Calculated properties

Task: estimate the DFT (PBEsol) result for Co3NiSi8 [C2/m].
Answer: unit cell dimension a 12.48 Å, cell parameter along the b axis 3.764 Å, lattice parameter c 6.519 Å, ρ 5.068 g cm⁻³, average nearest-neighbor distance 2.294 Å and β (conventional cell) 100.1 deg

Task: estimate the PBE+U result for GdLa2V2C6 [I4/mmm].
Answer: unit cell dimension a 3.906 Å and lattice parameter c 21.23 Å

Q: What does DFT (PBEsol) give for fcc Cu?
A: The unit cell dimension a is 3.577 Å, the ρ is 9.224 g cm⁻³ and the average nearest-neighbor distance is 2.529 Å.
As measured, it has a = 3.615 Å (fcc) and a density of 8.96 g/cm³ (cubic, 298 K).

Q: What does DFT (PBE) give for ordered Ga0.5Al0.5N [P3m1] (-1.6% (11-20) biaxial strain)?
A: The unit cell dimension a is 3.144 Å, the lattice parameter c is 10.11 Å, the ρ is 4.724 g cm⁻³, the average nearest-neighbor distance is 1.908 Å, the shortest bond length from Ga to its first coordination sphere is 1.931 Å and the distance from Ga to its farthest first-shell neighbor is 1.966 Å.

Q: What does DFT (PBEsol) give for Zn3S2Se [Imm2]?
A: The unit cell dimension a is 3.854 Å, the cell parameter along the b axis is 11.57 Å, the lattice parameter c is 5.448 Å, the ρ is 4.638 g cm⁻³, the average nearest-neighbor distance is 2.338 Å and the shortest bond length from Zn to its first coordination sphere is 2.321 Å.

Q: What does DFT (PBEsol) give for Ba3ZrRu2O9 [P63/mmc] (-3.6% biaxial strain in the (0001) plane)?
A: The unit cell dimension a is 5.552 Å, the lattice parameter c is 14.63 Å, the ρ is 7.225 g cm⁻³, the average nearest-neighbor distance is 2.135 Å, the shortest bond length from O to its first coordination sphere is 1.959 Å and the distance from O to its farthest first-shell neighbor is 2.053 Å.
When unstrained Ba3ZrRu2O9 (P63/mmc) is measured, a = 5.783, c = 14.251 Å (diffraction).

Q: What does DFT (PBEsol) give for InAlO3 [Pm-3m] (at p = 6 GPa)?
A: The unit cell dimension a is 3.642 Å, the ρ is 6.522 g cm⁻³, the average nearest-neighbor distance is 1.972 Å, the shortest bond length from O to its first coordination sphere is 1.821 Å, the distance from O to its farthest first-shell neighbor is 1.821 Å and the (V − V0)/V0 is -2.828 %.

Q: What does DFT (PBEsol) give for ordered HgSe0.5Te0.5 [P3m1] (at p = 8 GPa)?
A: The unit cell dimension a is 4.278 Å, the lattice parameter c is 7.067 Å, the ρ is 9.012 g cm⁻³, the average nearest-neighbor distance is 2.592 Å and the mean distance between the mercury site and the 4 closest atoms is 2.633 Å.

Q: What does PBE+U give for Pt4V2Nb2O13 [Imm2]?
A: The unit cell dimension a is 5.992 Å, the cell parameter along the b axis is 9.468 Å and the lattice parameter c is 12.02 Å.

Task: estimate the DFT (PBEsol) result for GaAlNP [Pmm2] (-2% (001) biaxial strain).
Answer: unit cell dimension a 3.418 Å, cell parameter along the b axis 3.460 Å, lattice parameter c 5.006 Å, ρ 3.974 g cm⁻³, average nearest-neighbor distance 2.049 Å and shortest bond length from Ga to its first coordination sphere 2.042 Å

Task: estimate the DFT (PBEsol) result for ordered AlP0.25As0.75 [Pmm2] (+3% (001) biaxial strain).
Answer: unit cell dimension a 4.101 Å, cell parameter along the b axis 8.204 Å, lattice parameter c 5.438 Å, ρ 3.300 g cm⁻³, average nearest-neighbor distance 2.441 Å and shortest bond length from As to its first coordination sphere 2.475 Å

Q: What does DFT (PBE) give for Hf3MoN2 [Amm2] (+3.6% [001] uniaxial strain)?
A: The unit cell dimension a is 3.189 Å, the cell parameter along the b axis is 7.481 Å, the lattice parameter c is 7.504 Å, the ρ is 12.23 g cm⁻³, the average nearest-neighbor distance is 2.187 Å and the shortest bond length from Hf to its first coordination sphere is 2.187 Å.

Task: estimate the DFT (PBE) result for a two-dimensional (2D) nanosheet of LuNbSe4 (+1.5% in-plane uniaxial strain perpendicular to the shortest lattice vector).
Answer: unit cell dimension a 3.698 Å, cell parameter along the b axis 6.732 Å, average nearest-neighbor distance 2.640 Å, separation of the outermost nuclei along the surface normal 3.191 Å, shortest bond length from Se to its first coordination sphere 2.599 Å and distance from Se to its farthest first-shell neighbor 2.813 Å

Task: estimate the DFT (r2SCAN) result for Li2O [Fm-3m] (+1% biaxial strain in the (111) plane).
Answer: unit cell dimension a 4.585 Å, ρ 2.059 g cm⁻³, average nearest-neighbor distance 1.975 Å, shortest bond length from O to its first coordination sphere 1.975 Å, distance from O to its farthest first-shell neighbor 1.989 Å and strain perpendicular to the (111) plane -0.634 %
Experiment gives unstrained Li2O (Fm-3m) a density of 2013 kg/m³ (298 K). Experiment gives unstrained Li2O (antifluorite, Fm-3m) a = 4.628 Å.

Task: estimate the DFT (PBEsol) result for MgZn2O3 [R3] (+2.4% biaxial strain in the (0001) plane).
Answer: unit cell dimension a 5.768 Å, lattice parameter c 15.08 Å, ρ 4.656 g cm⁻³, average nearest-neighbor distance 1.988 Å, shortest bond length from Mg to its first coordination sphere 1.985 Å and distance from Mg to its farthest first-shell neighbor 2.003 Å

Task: estimate the DFT (PBE) result for Pt2GeSi [Pmc21] (-2% biaxial strain in the (001) plane).
Answer: unit cell dimension a 3.622 Å, cell parameter along the b axis 5.968 Å, lattice parameter c 5.879 Å, ρ 12.83 g cm⁻³, average nearest-neighbor distance 2.453 Å and shortest bond length from Pt to its first coordination sphere 2.426 Å

Task: estimate the DFT (PBEsol) result for β-tin Si [I41/amd] (-1% (001) biaxial strain).
Answer: unit cell dimension a 4.721 Å, lattice parameter c 2.659 Å, ρ 3.147 g cm⁻³, average nearest-neighbor distance 2.452 Å, shortest bond length from Si to its first coordination sphere 2.452 Å and distance from Si to its farthest first-shell neighbor 2.659 Å
In the lab, unstrained Si (phase not stated) shows a density of 2.33 g/cm³ (p+ diffused layer).

Task: estimate the DFT (PBEsol) result for VMoN2 [P3m1] (-1.5% (0001) biaxial strain).
Answer: unit cell dimension a 2.740 Å, lattice parameter c 10.99 Å, ρ 8.128 g cm⁻³, average nearest-neighbor distance 2.075 Å, shortest bond length from V to its first coordination sphere 2.040 Å and distance from V to its farthest first-shell neighbor 2.070 Å

Q: What does DFT (PBEsol) give for MoReS2Te2 [Imm2] (+2% (001) biaxial strain)?
A: The unit cell dimension a is 7.090 Å, the cell parameter along the b axis is 7.376 Å, the lattice parameter c is 9.895 Å, the ρ is 7.720 g cm⁻³, the average nearest-neighbor distance is 2.487 Å and the shortest bond length from Mo to its first coordination sphere is 2.342 Å.

Q: What does DFT (r2SCAN) give for NaLiMg2F6 [Amm2] (+2% (100) biaxial strain)?
A: The unit cell dimension a is 7.197 Å, the cell parameter along the b axis is 2.997 Å, the lattice parameter c is 9.794 Å, the ρ is 3.027 g cm⁻³, the average nearest-neighbor distance is 2.007 Å and the shortest bond length from Li to its first coordination sphere is 1.976 Å.

Q: What does DFT (PBEsol) give for MnFe2Pd4Ni5 [P4mm] (-3.6% (110) biaxial strain)?
A: The unit cell dimension a is 3.716 Å, the lattice parameter c is 10.31 Å, the ρ is 10.37 g cm⁻³, the average nearest-neighbor distance is 2.470 Å, the shortest bond length from Fe to its first coordination sphere is 2.387 Å and the distance from Fe to its farthest first-shell neighbor is 2.722 Å.

Task: estimate the DFT (PBEsol) result for AlB2-type NbB2 [P6/mmm].
Answer: unit cell dimension a 3.094 Å, lattice parameter c 3.292 Å, ρ 6.967 g cm⁻³, average nearest-neighbor distance 2.001 Å, shortest bond length from Nb to its first coordination sphere 2.429 Å and distance from Nb to its farthest first-shell neighbor 2.429 Å
Experimentally, NbB2 (P6/mmm) has a = 3.089, c = 3.3 Å (ε, AlB2 type) and a density of 6.97 g/cm³ (hexagonal).

Q: What does DFT (PBEsol) give for ZrO2 [P42/nmc]?
A: The unit cell dimension a is 3.587 Å, the lattice parameter c is 5.176 Å, the ρ is 6.145 g cm⁻³, the average nearest-neighbor distance is 2.077 Å, the shortest bond length from O to its first coordination sphere is 2.077 Å and the distance from O to its farthest first-shell neighbor is 2.077 Å.
In the lab, it shows a = 3.599, c = 5.159 Å (powder X-ray diffraction) and a density of 6.1 g/cm³ (tetragonal).

Task: estimate the DFT (r2SCAN) result for KAlRu2O6 [Imm2] (-1% (001) biaxial strain).
Answer: unit cell dimension a 5.743 Å, cell parameter along the b axis 7.135 Å, lattice parameter c 5.211 Å, ρ 5.665 g cm⁻³, average nearest-neighbor distance 1.909 Å and shortest bond length from K to its first coordination sphere 2.296 Å